Computed values

ZnCdSr (P4/nmm) | AM05 | V/N: 26.6 A^3/atom
Ti$_{3}$S$_{2}$Se$_{4}$ (P3m1), -1% biaxial strain in the (0001) plane | r2SCAN+D3(BJ) | V/N: 20.6 A^3/atom
Sn2CGe (P3m1) | HSE06 | V/N: 21.8 A^3/atom
AlIrHfSr (F$\bar{4}$3m) | PBEsol | V/N: 18.7 A^3/atom
Sb$_{4}$O$_{7}$ (P$\bar{1}$) | r2SCAN-L | V/N: 14.8 A^3/atom
AuCaSi$_{3}$ (I4mm) | PBEsol | V/N: 18.2 A^3/atom
Ga$_{2}$ScLa (P4/mmm), +0.5% uniaxial strain along [001] | HSE06 | V/N: 22.6 A^3/atom
VCu$_{3}$S$_{4}$ (P$\bar{4}$3m) | PBEsol | V/N: 17.3 A^3/atom; vs experiment: volume = 19.59 Å³/atom (diffraction)
Mo$_{3}$WN$_{4}$ (P3m1) | PET-OMat-S (machine-learned potential) | V/N: 11.8 A^3/atom
Ga$_{2}$NAs (P$\bar{4}$m2) | PBEsol | V/N: 16.3 A^3/atom
Ba$_{3}$SiO (Imma), at 1.5 GPa | PBEsol | V/N: 28.6 A^3/atom
Ni$_{2}$ZrMg (Fm$\bar{3}$m) | r2SCAN-L | V/N: 15.1 A^3/atom
Zn$_{2}$Sr$_{3}$P$_{4}$ (C2/m) | GAM | V/N: 23.4 A^3/atom
GaHg$_{2}$AgSe$_{4}$ (I$\bar{4}$2m) | LDA | V/N: 26.2 A^3/atom
PtBa$_{3}$O$_{4}$ (I4/mmm), -1% biaxial strain in the (001) plane | r2SCAN+SOC | V/N: 18.0 A^3/atom
PbGe3 (C2/m) | r2SCAN | V/N: 27.2 A^3/atom
NiCu$_{2}$SiSe$_{2}$Te$_{2}$ (C2) | r2SCAN | V/N: 22.5 A^3/atom
SnC (P3m1), +0.8% biaxial strain in the (0001) plane | r2SCAN | V/N: 16.3 A^3/atom
PtIrW$_{2}$ (Cmmm) | r2SCAN | V/N: 15.1 A^3/atom
TiBaS$_{3}$ (Cmmm) | r2SCAN | V/N: 22.7 A^3/atom; vs experiment: TiBaS3 (P63/mmc): volume = 22.92 Å³/atom (diffraction)
GaIn$_{3}$As$_{3}$Sb (Pmm2) | PET-MAD-S 1.6 (machine-learned potential) | V/N: 28.4 A^3/atom
Zr4B2SbS (P-6m2) | PBEsol | V/N: 17.2 A^3/atom
TaNbCr4 (F-43m) | r2SCAN | V/N: 13.7 A^3/atom
InHCl (I4/mmm), at 2 GPa | PBEsol (remark: doubtful: two programs disagree under PBEsol) | V/N: 20.4 A^3/atom